First-principles data

crystal; symmetry; system; experiment; theory; result
Tl₂Pt₃Se₄; Fmmm, orthorhombic; -; -; r²SCAN+rVV10; atomic volume 24.2 Å³/atom
CsNb₂Cl₇; P2/c, monoclinic; -; -; r²SCAN+rVV10; atomic volume 25.8 Å³/atom
Sm₃Y₃MoTe₂; P-62m, hexagonal; -; -; a learned potential, on a structure that the potential relaxed and DFT didn't; "volume after relaxation with a machine-learning interatomic potential instead of DFT 28.19 Å³/atom; MLIP formation energy (MLIP-relaxed structure, no DFT relaxation) -0.700 eV atom⁻¹; MLP-predicted formation energy with respect to competing phases for a structure relaxed by the MLP only, without DFT 155 meV atom⁻¹"
YBiO₂Br₂; P4mm, tetragonal; -; -; HSE06; computed E_gap 3.45 eV
LaSeS; P2₁/c, monoclinic; -; -; r2SCAN; "ρ 5.50 g/cm³; energy above the convex hull of competing phases 49 meV atom⁻¹; cohesive energy 5.19 eV atom⁻¹"
CsKP2S6; C2; -; -; r²SCAN+rVV10; magnetic moment per atom 0.00 Bohr magnetons per atom
Hf₂NbB₄N; P6₃/mmc, hexagonal; -; -; PBEsol, quasi-harmonic to first order; "PBEsol coefficient of linear thermal expansion (CLTE) at room temperature, averaged over the three axes 5.4 ppm/°C; linear thermal expansivity α averaged from 300 K to 1000 K using the PBEsol functional 6.9 ppm/°C; Grüneisen γ (PBEsol, 300 K) 1.57"
AlAsO₃; P-31c, trigonal; -; -; r²SCAN+D4; magnetic moment per atom 0.00 Bohr magnetons per atom
MoRhP; Pnma; -; -; r2SCAN; formation energy -0.64 eV atom⁻¹
Ag₃Au₂In₅Se₁₀; P1, triclinic; -; -; r²SCAN+rVV10; atomic volume 27.1 Å³/atom
hcp FeH; P6₃/mmc, hexagonal; -; -; PBE; formation energy 0.01 eV atom⁻¹
HfNiIr₂; Fm-3m, cubic; -; -; r2SCAN; atomic volume 15.2 Å³/atom
TlCuThSe3; Cmcm; -; volume = 26.79 Å³/atom (100 K, diffraction); r2SCAN; atomic volume 27.8 Å³/atom
Ba₂LaMg₃; P6₃/mmc, hexagonal; -; -; r2SCAN; formation energy 0.00 eV atom⁻¹
CsKNb₂Se₆; Cm, monoclinic; -; -; r²SCAN+rVV10; formation energy -1.12 eV atom⁻¹
SrRh₂Cu₃; P6/mmm, hexagonal; -; -; PBEsol; formation energy -0.10 eV atom⁻¹
Co₂TiGe; Fm-3m, cubic; double counting: fixed, kelvin: 600; -; PBEsol+DMFT at 600 K with a fixed double counting; magnetic-ion contribution to the states at the poorer edge of the DMFT gap (0 if there is no gap or a wide band sets it) 0.0 %
LiBiSe₂; R-3m, rhombohedral; -; -; HSEsol; formation energy -0.79 eV atom⁻¹
vacancy-ordered double perovskite Cs2SnBr6; Fm-3m; -; -; a fit to the RPA's screening (on r²SCAN's bands); screening wave vector 1.20 Å⁻¹
CeTi₂Si₂C; P4/mmm, tetragonal; -; -; r2SCAN; "largest site-resolved magnetic moment 0.73 Bohr magnetons; magnetisation μ0M 0.00 T; magnitude of the spin polarization at the Fermi level 0.0 %"
Cs₂K₃AgAs₂; R-3m, rhombohedral; -; -; r²SCAN+rVV10; magnetic moment per atom 0.00 Bohr magnetons per atom
VCl₂; Pbcn, orthorhombic; -; -; r2SCAN; atomic volume 20.6 Å³/atom
Mg₃P₂; P-3m1, trigonal; -; -; an optimally tuned hybrid (PBE-based); "computed Eg^dir − Eg (optimally tuned hybrid) 0.80 eV; tuned short-range Fock exchange fraction α 24.3 %; spread Ω of the Wannier function used in the optimal tuning 3.08 Å²"
RaBaPb; Pnma; -; -; r²SCAN+rVV10; "ρ 6.85 g/cm³; cohesive energy 2.99 eV atom⁻¹"
Cu₂ZnSiPo₄; I-4, tetragonal; -; -; HSEsol; atomic volume 28.9 Å³/atom
Be₂MnO₃; Cc, monoclinic; -; -; HSE06; computed min. direct gap 4.82 eV
AsI3; P-1; -; AsI3 (D0_5, trigonal, R-3): formation enthalpy = -58.2 kJ/mol (298 K); r²SCAN+D4; formation energy -0.19 eV atom⁻¹
PtThF₆; I4₁/a, tetragonal; -; -; r²SCAN+rVV10; formation energy -3.06 eV atom⁻¹
MoTeS; P2₁/m, monoclinic; -; -; r²SCAN+D4; formation energy -0.64 eV atom⁻¹
CsMgI₃; Pm-3m, cubic; -; CsMgI3 (CsNiCl3 type, P63/mmc): band gap = 4.8 eV (approximate value); HSE06; computed min. direct gap 2.54 eV
Hg2WMoF6; Fm-3m; -; -; PBE; formation energy -1.38 eV atom⁻¹
CsCu₂IBr₂; Pm, monoclinic; -; -; r²SCAN+rVV10; magnetic moment per atom 0.00 Bohr magnetons per atom